Calculated properties

* Ta₂MoPt in P4/mmm, No. 123: MACE-MPA-0 (machine-learned potential) shear modulus (Hill average) 71.15 GPa, Young's modulus (Hill average) 194.2 GPa, elastic constant C11 359.5 GPa, elastic constant C12 208.2 GPa, elastic constant C13 183.2 GPa, elastic constant C33 300.8 GPa
* Pb₅GeSe₃S₃ in P4/mmm, No. 123, at the lattice parameters of Pb₅SnSe₃S₃: PET-MAD-S 1.6 (machine-learned potential) shear modulus (Hill average) 20.48 GPa, Young's modulus (Hill average) 53.66 GPa, elastic constant C11 82.07 GPa, elastic constant C12 48.24 GPa, elastic constant C13 14.39 GPa, elastic constant C33 105.8 GPa
* Cu₂ZnSnS₂Se₂ in Fmm2, No. 42: PBEsol shear modulus (Hill average) 27.78 GPa, Young's modulus (Hill average) 73.91 GPa, Poisson's ratio (Hill average) 0.330, longitudinal speed of sound in a polycrystal 4.555 km/s, transverse speed of sound in a polycrystal 2.294 km/s, elastic Debye temperature 277.7 K
* MgTiCu₄ in F4̄3m, No. 216: PET-OMAD-S (machine-learned potential) shear modulus (Hill average) 59.16 GPa, Young's modulus (Hill average) 152.4 GPa, elastic constant C11 178.1 GPa, elastic constant C12 90.97 GPa, elastic constant C44 72.60 GPa, Poisson's ratio (Hill average) 0.288
* CO₂ (carbon dioxide) in P4₂/mnm, No. 136, starting from the P41212 structure: r2SCAN+rVV10 shear modulus (Hill average) 5.44 GPa, Young's modulus (Hill average) 13.99 GPa, energy relative to the Pbcn structure -4.79 meV/atom, Poisson's ratio (Hill average) 0.287; vs experiment: CO2 (Pa-3): Poisson's ratio = 0.26 (80 K); CO2 (solid, Pa-3): Young's modulus = 13.12 GPa (80 K)
* CsCuF₆ in R3̄, No. 148: r2SCAN shear modulus (Hill average) 4.62 GPa, Young's modulus (Hill average) 12.66 GPa, elastic constant C11 28.84 GPa, elastic constant C12 11.82 GPa, elastic constant C13 6.19 GPa, elastic constant C33 39.73 GPa
* Nb₃CAs in Cmcm, No. 63, at the lattice parameters of V₃CAs: PET-OMAD-S (machine-learned potential) shear modulus (Hill average) 190.2 GPa, Young's modulus (Hill average) 508.7 GPa, Poisson's ratio (Hill average) 0.337, longitudinal speed of sound in a polycrystal 8.645 km/s, transverse speed of sound in a polycrystal 4.287 km/s, elastic Debye temperature 630.5 K
* ScAg₂InS₄ in P2/m, No. 10: PBEsol shear modulus (Hill average) 10.57 GPa, Young's modulus (Hill average) 29.63 GPa, median energy of the optical transitions 4.529 eV, Poisson's ratio (Hill average) 0.402, longitudinal speed of sound in a polycrystal 3.761 km/s
* Cd₃Hg₂Se₄Te in Imm2, No. 44: PBEsol shear modulus (Hill average) 14.58 GPa, Young's modulus (Hill average) 39.77 GPa, Poisson's ratio (Hill average) 0.364, longitudinal speed of sound in a polycrystal 3.204 km/s, transverse speed of sound in a polycrystal 1.481 km/s, elastic Debye temperature 160.7 K
* BaCuZn2 in R-3m: MACE-MPA-0 (machine-learned potential) shear modulus (Hill average) 19.06 GPa, Young's modulus (Hill average) 49.44 GPa, energy relative to the Cmcm structure 10.40 meV/atom, Poisson's ratio (Hill average) 0.297, longitudinal speed of sound in a polycrystal 3.437 km/s, transverse speed of sound in a polycrystal 1.847 km/s
* Ca2MnI6 in P-31m: rev-vdW-DF2 shear modulus (Hill average) 8.12 GPa, Young's modulus (Hill average) 20.63 GPa, elastic constant C11 35.70 GPa, elastic constant C12 10.02 GPa, elastic constant C13 7.06 GPa, elastic constant C33 20.48 GPa
* Co2AlPb2 in P-3m1: MACE-MPA-0 (machine-learned potential) shear modulus (Hill average) 14.01 GPa, Young's modulus (Hill average) 37.37 GPa, elastic constant C11 108.2 GPa, elastic constant C12 43.92 GPa, elastic constant C13 14.48 GPa, elastic constant C33 36.52 GPa